Computed values

Cs4BeP2 (R-3m, no. 166), (10-10) face, slab thickness = 5.2 Å by r²SCAN (remark: doubtful: two programs disagree under PBEsol) → electron affinity 1.00 eV
Cu2TeBr6 (R-3, no. 148) by DFT-LDA (remark: doubtful: it includes the strain energy of another functional's geometry) → E_form -0.54 eV/atom
HfZrCN (I-4m2) by r²SCAN+SOC → DOS near E_F (about ±0.4 eV) 0.229 states/eV per atom
Y3Fe2B2N3 (I4/mmm, no. 139), (100) face, slab thickness = 3.4 Å by vdW-DF2 → vacuum work function 3.55 eV
BaSrSi (F-43m, no. 216) by r²SCAN → E_form -0.42 eV/atom
MgBeCd2Te4 (Cm), neutral Cd vacancy (site 2 of 2), 48-atom cell by r²SCAN → avg. 1NN radial relaxation around the defect (+ outward, − inward) -0.267 angstrom, maximum change in position of a host atom 0.421 angstrom
TaW2Mo4 (I4mm, no. 107), neutral tungsten-on-tantalum antisite (WTa), 35-atom cell, μ_i = μ_i(pure element) by PET-OMAD-S (machine-learned potential) → E_f 0.34 eV
ZnS (P3m1, no. 156) by WC → calculated maximum gap around the Fermi energy 2.319 eV, calculated electronic gap between occupied and empty levels 2.319 eV; vs observed: ZnS (zincblende, F-43m): band gap = 3.85 eV (19 K, measured value quoted from literature)
LaAuZn2 (Cmcm, no. 63), (001) face, slab thickness = 10.1 Å by MACE-MPA-0 (machine-learned potential) → surface energy per unit area 0.93 J/m²
CrSeBr (Pmmn, no. 59) by r²SCAN-L → magnetic moment 1.00 Bohr magnetons per atom
In2Al2P3As (Fmm2), Ge substituting for As, 1 in 4 by DFT-LDA (remark: doubtful: it includes the strain energy of another functional's geometry) → substitutional energy 1.68 eV
Hf7TiC8 (P4/mmm, no. 123) by MVS → DOS near E_F (about ±0.4 eV) 0.114 states/eV per atom
Ti3Pd7 (C2/m, no. 12), (100) face, slab thickness = 6.9 Å by HSE (remark: doubtful: it includes the strain energy of another functional's geometry) → surface energy per unit area 1.95 J/m²
RhSi2 (C2/m, no. 12) by GGA-PBEsol → a 5.571 angstrom, length of lattice vector b 11.07 angstrom, c 5.571 angstrom
Na3CoO2 (P42/mnm), (100) surface, 4.6 Å film by GGA-PBEsol → magnetic moment 0.33 Bohr magnetons per atom
Pt4S3Se3Te2 (P1, no. 1), tellurium-site arsenic (AsTe) (site 1 of 2), substituted fraction x = 1/4 by MS-B86bl (remark: doubtful: it includes the strain energy of another functional's geometry) → substitutional energy 0.36 eV